Simulation summary

Calculations on MoNiPb2O6 in Fm-3m with HSEsol yield a calculated band gap of 2.6 eV.
With DFT-r2SCAN, we obtain for TiZrCN in P4/mmm (+1.5% uniaxial strain along [100]) a calculated band gap of 0.0 eV.
Calculations on Ga2InP2Sb in Imm2 with r2SCAN+rVV10 yield a calculated band gap of 0.4 eV.
With DFT-HSE06, we obtain for Ti3CaBa2O9 in P-3m1 a calculated band gap of 3.3 eV.
With HSE06+D3(BJ)-ATM, we obtain for Al3GaN4 in Pm a calculated band gap of 4.9 eV. In experiments on Al3GaN4 (alloy, P63mc), the band gap is 5.2 eV (film, doped, 295 K, photoluminescence).
With DFT-PBE, we obtain for InGaScAlS6 in R3 a calculated band gap of 1.5 eV.
Calculations on a freestanding sheet of Ga4N3Cl3 (uniaxial strain of +2% parallel to the shortest primitive vector) with HSE06@PBE yield a calculated band gap of 3.6 eV.
With DFT-PBEsol, we obtain for Li2Cr3SO8 in R-3m (remark: doubtful: the gap is so narrow that the bands may be crossed or inverted) a calculated band gap of 0.1 eV.
With GW (G0W0@PBEsol), we obtain for epsilon-FeSi in P213 (remark: doubtful: the gap is so narrow that the bands may be crossed or inverted) a calculated band gap of 0.1 eV. Measurements on FeSi (P213) find a band gap of 0.06 eV (cubic, approximate, below 100 K; gap closes at higher temperature).
With TPSS, we obtain for Ba3ZrTi2O9 in P4mm (+2.4% uniaxial strain along [100]) a calculated band gap of 2.0 eV.
Calculations on SnSi3O8 in C2 (under 9 GPa) with PBE0@PBE yield a calculated band gap of 5.9 eV.
With TPSS, we obtain for Li6CdZn in R-3m (-2.4% biaxial strain in the (0001) plane) a calculated band gap of 0.0 eV.
Calculations on Al2GaYN4 in P3m1 with WC yield a calculated band gap of 1.8 eV.
With DFT-PBEsol, we obtain for TiZrPb2O6 in P4mm ((001)-plane biaxial strain: +1.2%) a calculated band gap of 1.7 eV.
Calculations on GaAlIn2O6 in Cm ((001)-plane biaxial strain: -1.6%) with DFT (LDA) yield a calculated band gap of 1.7 eV.
Calculations on a sheet of KBiCl4 with HSEsol yield a calculated band gap of 3.6 eV.